Calculated properties

| compound | symmetry | case | expt. | theory | remark | cell volume per atom [Å³/atom] |
|---|---|---|---|---|---|---|
| Ag₂KAsCl₆ | No. 148 | - | - | PET-MAD-S 1.6 (machine-learned potential) | - | 28.8 |
| PdFeMn₂ | No. 25 | at 4 GPa | - | r2SCAN+rVV10 | doubtful: the cells may be in different spin or electronic states, so their differences needn't come from the stated change | 14.0 |
| CoPtMo₂ | No. 25 | - | - | EAM (force field) | - | 14.8 |
| Ra₄SO₃ | No. 12 | - | - | GGA-PBEsol | - | 26.4 |
| Ag₂BaTe₂ | No. 139 | - | - | HSE06 | - | 29.5 |
| Pt₅Rh | No. 10 | - | - | r²SCAN | - | 15.0 |
| TiZnIr2 | P4/mmm | - | - | LDA | - | 13.5 |
| NiAs-type SnPt | No. 194 | - | volume 19.91 Å³/atom (diffraction) | TPSS | - | 20.4 |